DFT results

[HSE06] monoclinic In₆S₇ in P2₁/m: volume per atom = 24 A^3/atom [lab value: volume 22.86 Å³/atom (diffraction)]
[r2SCAN] RbF in Pm-3m: electronic part of the relative permittivity at the r²SCAN level = 2.28 [lab value: RbF (NaCl structure, Fm-3m): electronic permittivity 1.93 (290 K)]
[HSE06] tetragonal Ba₄TcO₆ in I4/mmm: calculated band-gap energy = 2.7 eV
[r2SCAN] orthorhombic MoO₃ in Ama2: volume per atom = 16 A^3/atom [lab value: MoO3 (Pnma): volume 12.69 Å³/atom (diffraction)]